In experiments on WS2 (P63/mmc), the band gap is 1.3 eV (single crystal, p-type). hexagonal tungsten disulfide (WS2) (P63/mmc) was studied in LDA, where its computed VBM–CBM gap equals 0.82 eV.
In the lab, Mg3As2 (cubic, Ia-3) shows a band gap of 2.6 eV. β-magnesium arsenide (P-3m1) was studied in GGA-PBE, where its computed VBM–CBM gap equals 0.86 eV.
Experimentally, In0.5Al0.5P (zincblende random alloy, F-43m) has a smallest direct gap of 2.6 eV (film, low-temperature optical absorption). Within GW (G₀W₀@PBE), tetragonal InAlP2 (P-4m2) is found to have a computed VBM–CBM gap of 2.19 eV.
HfZr3C2N2 (Cmmm) (1 + 1 superlattice) was studied in rSCAN, where its computed VBM–CBM gap equals 0.00 eV.
Within GGA-PBEsol, trigonal HgGeN2 (P3m1) is found to have a computed VBM–CBM gap of 0.00 eV.
In experiments on GaP (phase not stated), the band gap is 2.25 eV (298 K, from conductivity slope or optical absorption edge, not stated which). GaP (R-3m) was studied in mBJ, where its computed VBM–CBM gap equals 1.55 eV.
trigonal HfTiCN (P3m1) was studied in GGA-PBE, where its computed VBM–CBM gap equals 0.00 eV.
tetragonal CdZnTe2 (I-42d) was studied in HSE06@PBE, where its computed VBM–CBM gap equals 1.76 eV.
tetragonal LiAl3 (I4/mmm) was studied in r²SCAN, where its computed VBM–CBM gap equals 0.00 eV.
Within rVV10, a 2D slab of gallium selenide (GaSe) (bilayer, one layer rotated by 180°, Se at the hollow site) is found to have a computed VBM–CBM gap of 1.32 eV.
Within WC, hexagonal Pt2BiSn (P-6m2) is found to have a computed VBM–CBM gap of 0.00 eV.
Within PW91, a sheet of PtSe2 (two layers, turned 180°, Se over a deeper Se) is found to have a computed VBM–CBM gap of 0.43 eV.